Simulation summary

crystal	space group	method	remark	volume [Å³ per atom]	measured
S	C2	vdW-DF-cx	doubtful: it relaxed to a cell whose proportions differ from the given one's by over 8%	21.2	S (Fddd): volume = 26.15 Å³/atom (293 K, diffraction)
orthorhombic indium monosulfide	Pnnm	rSCAN	doubtful: it relaxed to a cell whose proportions differ from the given one's by over 8%	24.8	volume = 23.29 Å³/atom (diffraction)
ThReB4	Cmmm	PET-MAD-S 1.6 (machine-learned potential)	-	10.9	-
cubic AlGa3N4	P-43m	PET-OMAD-S (machine-learned potential)	-	11.2	-